DFT results

* Ta₂MoSi₂ in P4/mbm, (100) surface, 6.5 Å film: r2SCAN+SOC ionization potential (IP) 4.53 eV
* Sc₂ZrCoCu₂Al₃ in Amm2, (010) surface, 5.7 Å film: PBEsol DOS near EF (about ±0.2 eV) 0.940 states/eV per atom
* CaNb₂O₆ (calcium metaniobate) in P-31m: PBEsol mean atomic volume 13.1 Å^3/atom; vs lab value: CaNb2O6 (Pbcn): volume = 12.41 Å³/atom (diffraction)
* In2GaSb3 in C2/m, (001) surface, 16.8 Å film: HISS theoretical band gap Eg 0.00 eV
* SrMgSn in Pnma, (001) surface, 17.5 Å film: HSE06 (remark: doubtful: it includes the strain energy of another functional's geometry) surface energy 0.72 J m-2
* ordered Sc₀.₆₂₅In₀.₃₇₅N in P4mm: MACE-MPA-0+D3(BJ) (machine-learned potential) enthalpy of formation -1.25 eV atom⁻¹
* Ru₂Co₃Ni₂ in Cm, (010) surface, 7.1 Å film: r²SCAN DOS near EF (about ±0.2 eV) 0.954 states/eV per atom, spin polarization near the Fermi level -39.52 %, largest single-site spin moment (m_max) 2.155 μ_B
* TaMoN₂ in P-3m1, (11-20) surface, 8.6 Å film: PBEsol electron work function 3.78 eV
* Zr₂RhAu₆ in C2/m, (001) surface, 6.2 Å film: vdW-DF2 (remark: doubtful) DOS near EF (about ±0.2 eV) 0.764 states/eV per atom
* InAl₂As₂Sb in I-4m2, (100) surface, 6.3 Å film: LDA CBM depth below vacuum 4.89 eV
* BaHBr₂ in P2/m, substitutional Eu impurity at the Ba site (10-fold site), 1 in 8: r²SCAN energy of substitution 0.76 eV
* Fe₂Pt₂Ni₅ in C2/m, (100) surface, 12.0 Å film: PBEsol net spin moment 1.09 μB/atom
* body-centered cubic gold, substitutional Ca, 1 in 32: r²SCAN unit-cell edge length a 3.293 angstrom, ⟨d⟩ from the doped site to its 8 NNs 2.930 angstrom, atomic volume change ΔΩ/Ω0 1.397 %
* TiP₂O₆F₂ in P-3m1, atomically thin sheet, 3 layers: r²SCAN CBM depth below vacuum 5.30 eV
* MgHf₃Pd₄ in P4/mmm, neutral Pd monovacancy, 32-atom cell, from the pure elements: PBEsol E_form 2.25 eV
* Pd₁₃Te₃ in Fd-3m, substitutional Cd impurity at the Pd site (next to 10 Pd and 4 Te), 1 in 26: HSE06 DOS near EF (about ±0.4 eV) 0.416 states/eV per atom